Simulation summary

CsF10O2RbTe2 (P1) / hybrid DFT (HSE06) / theoretical band gap with spin-orbit coupling 4.97 eV
Al10LiMg4NaTe20 (I-4) / r2SCAN+rVV10 / bulk modulus 31 GPa
SeSi (Cmc21) / the study of doping limits (r2SCAN+rVV10, against HSE06's band edges) / p-type doping limit above the valence-band top -1.34 eV
Sr2MgTeO6 (C2/m) / a hybrid's calculation of manganese's light (HSE06 ΔSCF on r2SCAN+U's structure, scaled to measurement) / energy of Mn²⁺'s emission 2.06 eV
BeO14Pb4Si4Zn (P-4) / hybrid DFT (HSE06) / theoretical band gap 4.28 eV
LaMoN3 (C2/c) / DFT (r2SCAN) / formation energy -1.10 eV/atom
Mg2RhSi (P63/mmc) / DFT (r2SCAN) / density 4.47 g/cm³ / energy above competing phases -24 meV/atom / cohesive energy 3.97 eV/atom / states at Fermi level 0.19 per eV per atom
Ga31Sb16Sn8Te8W (Cm) / r2SCAN+rVV10 / volume 29.0 Å³/atom
Ag4LuS8Sc3 (Pm) / DFT (r2SCAN) / formation energy -1.44 eV/atom
InV6Se8 (P-3) / DFT (r2SCAN) / formation energy -0.95 eV/atom
As8CoNi3 (R-3) / DFT (r2SCAN) / shear modulus 64 GPa / Young's modulus 165 GPa
L21 Co2MnTi / DFT (r2SCAN) / density 7.33 g/cm³ / energy above competing phases -27 meV/atom / cohesive energy 4.70 eV/atom / states at Fermi level 0.36 per eV per atom